{"compound": "CdMnO2", "space_group": "R-3m", "system": "at 10 GPa", "method": "PBE", "unit cell dimension a [Å]": 3.199, "unit-cell parameter c [Å]": 15.73, "density [g/cm3]": 7.124, "average nearest-neighbor distance ⟨d_NN⟩ [Å]": 2.228, "minimum distance from O to its nearest neighbors [Å]": 2.188, "first-shell O bond distance (max.) [Å]": 2.347}
{"compound": "orthorhombic ordered Hf0.25Ti0.75O2", "space_group": "C222, No. 21", "system": "uniaxial strain ε = +2.25% along [100]", "method": "PBEsol", "unit cell dimension a [Å]": 5.519, "lattice constant b [Å]": 9.755, "unit-cell parameter c [Å]": 5.349, "density [g/cm3]": 5.191, "average nearest-neighbor distance ⟨d_NN⟩ [Å]": 1.946, "minimum distance from Ti to its nearest neighbors [Å]": 1.920}
{"compound": "trigonal barium antimonate (BaSb2O6)", "space_group": "P-31m, No. 162", "system": "biaxial ε_∥ = +0.8%, (0001) plane", "experiment": "unstrained BaSb2O6 (P-31m): a = 5.304, c = 5.76 Å (lower of two quoted experimental values)", "method": "PBEsol", "unit cell dimension a [Å]": 5.390, "unit-cell parameter c [Å]": 5.731, "density [g/cm3]": 5.491, "average nearest-neighbor distance ⟨d_NN⟩ [Å]": 2.096, "minimum distance from O to its nearest neighbors [Å]": 2.019, "first-shell O bond distance (max.) [Å]": 2.019}
{"compound": "hafnium disulphide (HfS2)", "system": "2D form", "method": "PBEsol", "unit cell dimension a [Å]": 3.591, "average nearest-neighbor distance ⟨d_NN⟩ [Å]": 2.527, "out-of-plane distance between the outermost atoms [Å]": 2.889, "minimum distance from Hf to its nearest neighbors [Å]": 2.527, "first-shell Hf bond distance (max.) [Å]": 2.527}
{"compound": "spinel nickel germanate", "experiment": "a = 8.221 Å (spinel)", "method": "PBEsol", "unit cell dimension a [Å]": 8.200, "density [g/cm3]": 6.121, "average nearest-neighbor distance ⟨d_NN⟩ [Å]": 1.866, "minimum distance from Ge to its nearest neighbors [Å]": 1.797, "first-shell Ge bond distance (max.) [Å]": 1.797}
{"compound": "tetragonal ordered Ge0.5Si2.5N4", "space_group": "I-4, No. 82", "system": "biaxial ε_∥ = -0.8%, (001) plane", "method": "PBE", "unit cell dimension a [Å]": 6.484, "unit-cell parameter c [Å]": 6.641, "density [g/cm3]": 3.868, "average nearest-neighbor distance ⟨d_NN⟩ [Å]": 1.753, "minimum distance from N to its nearest neighbors [Å]": 1.735, "first-shell N bond distance (max.) [Å]": 1.843}
{"compound": "orthorhombic Mg3Se2S", "space_group": "Cmc21, No. 36", "system": "biaxial ε_∥ = +0.5%, (010) plane", "method": "PBEsol", "unit cell dimension a [Å]": 12.53, "lattice constant b [Å]": 7.152, "unit-cell parameter c [Å]": 6.687, "density [g/cm3]": 2.914, "average nearest-neighbor distance ⟨d_NN⟩ [Å]": 2.491, "minimum distance from S to its nearest neighbors [Å]": 2.451}
{"compound": "orthorhombic intermetallic Ti2ZnSn", "space_group": "Pmmm, No. 47", "system": "at a pressure of 6 GPa", "method": "PBEsol", "unit cell dimension a [Å]": 2.882, "lattice constant b [Å]": 3.953, "unit-cell parameter c [Å]": 5.601, "density [g/cm3]": 7.282, "average nearest-neighbor distance ⟨d_NN⟩ [Å]": 2.714, "minimum distance from Ti to its nearest neighbors [Å]": 2.639}
{"compound": "Pb3HfNb2O9", "space_group": "Cmmm", "system": "+1% uniaxial strain along [010]", "method": "PBE", "unit cell dimension a [Å]": 5.776, "lattice constant b [Å]": 17.60, "unit-cell parameter c [Å]": 4.099, "density [g/cm3]": 9.003, "average nearest-neighbor distance ⟨d_NN⟩ [Å]": 2.209, "minimum distance from Nb to its nearest neighbors [Å]": 2.023}
{"compound": "trigonal ordered In0.5Ga0.5N", "space_group": "P3m1, No. 156", "system": "biaxial ε_∥ = -1.5%, (0001) plane", "method": "LDA", "unit cell dimension a [Å]": 3.274, "unit-cell parameter c [Å]": 5.510, "density [g/cm3]": 6.899, "average nearest-neighbor distance ⟨d_NN⟩ [Å]": 1.966, "minimum distance from In to its nearest neighbors [Å]": 2.076, "first-shell In bond distance (max.) [Å]": 2.145}
{"compound": "In3GaTe2Se2", "space_group": "P3m1", "system": "+3% biaxial strain in the (0001) plane", "method": "PBE+D3(BJ)", "unit cell dimension a [Å]": 4.253, "unit-cell parameter c [Å]": 16.32, "density [g/cm3]": 5.374, "average nearest-neighbor distance ⟨d_NN⟩ [Å]": 2.710, "minimum distance from Ga to its nearest neighbors [Å]": 2.626, "first-shell Ga bond distance (max.) [Å]": 2.731}
{"compound": "rhombohedral CoNiSi4 (cobalt nickel silicide)", "space_group": "R-3m, No. 166", "method": "PBE", "unit cell dimension a [Å]": 3.802, "unit-cell parameter c [Å]": 37.40, "density [g/cm3]": 4.893, "average nearest-neighbor distance ⟨d_NN⟩ [Å]": 2.301, "minimum distance from Co to its nearest neighbors [Å]": 2.266, "first-shell Co bond distance (max.) [Å]": 2.341}